First-principles data

We ran LDA (VWN) on Mo<sub>2</sub>TiZrSi<sub>4</sub> (Pmm2, #25) (+2% uniaxial strain along [001], other dimensions held) and found that its mean density of states in a window of roughly ±0.2 eV centred on E<sub>F</sub> is 0.641 states/eV per atom.

We ran PET-OMat-S (machine-learned potential) on KYSTe (R3m) and found that its volume is 31 Å^3/atom.

We ran PBE on an isolated sheet of SbInSe<sub>2</sub>Te (on the lattice of SbGaSe2Te) (remark: doubtful) and found that its CBM depth below vacuum is 3.8 eV.

In experiments on Fe5Y (P6/mmm), the volume is 13.90 Å³/atom (diffraction). When Fe<sub>5</sub>Y (P6/mmm, #191) is calculated with SevenNet-0 (machine-learned potential), the volume is 14 Å^3/atom.